Simulation summary

Compound  Symmetry  System  Method  Remark  Result  observed
SnGa₂CdAs₄  I4̄  partner: Zn(0001)  r2SCAN+rVV10  -  DFT (r2SCAN+rVV10) work of adhesion to the zinc (0001) surface 0.72 J/m²; wetting ratio with the zinc (0001) surface calculated using r2SCAN with the rVV10 van der Waals correction 0.603; interface energy with Zn(0001) (r2SCAN+rVV10) 0.70 J/m²  -
a-Al₀.₉Ho₀.₁O₀.₉₁N₀.₃₉/GaN interface  -  -  r2SCAN meta-GGA  a learned potential made the glass  insulator mass density ρ 3.69 g/cm³; optical permittivity of the dielectric 3.32  -
InAs(110) (F4̄3m) on top of BaAgSb(101̄0) (P6₃/mmc)  -  -  r2SCAN+rVV10 with HSE06 band edges  -  Ev(InAs) - Ev(BaAgSb) -1.09 eV; Ec(InAs) - Ec(BaAgSb) -1.15 eV  -
BL HfTiTe₄  -  -  r2SCAN+rVV10  this method failed a lab check: work of separation  ideal work of separation 0.331 J/m²  -
PdSe₂(001) (Pbca) on top of Pr₂O₂Se(011̄1) (P3̄m1)  -  -  r2SCAN+rVV10 with HSE06 band edges  4f levels left out  Ev(PdSe₂) - Ev(Pr₂O₂Se) 0.520 eV  -
2D heterostructure InOCl/HfS₂  -  -  r2SCAN+rVV10  -  E_bind 10.3 meV/Å²; interfacial distance 3.31 angstrom; dipole-induced potential step at the interface -0.0459 eV  -
SrZrO₃(110) (Pm3̄m)/MgWO₄(110) (P2/c) interface  -  -  r2SCAN+rVV10  -  work of separation W_sep 1.36 J/m²; minimum distance across the interface d_min 1.89 angstrom; interfacial dipole shift -0.347 eV  -
cubic BaTiO3  Pm-3m  -  r2SCAN meta-GGA  -  average volume per atom 12.7 Å³ per atom  volume 13.14 Å³/atom (298 K, diffraction)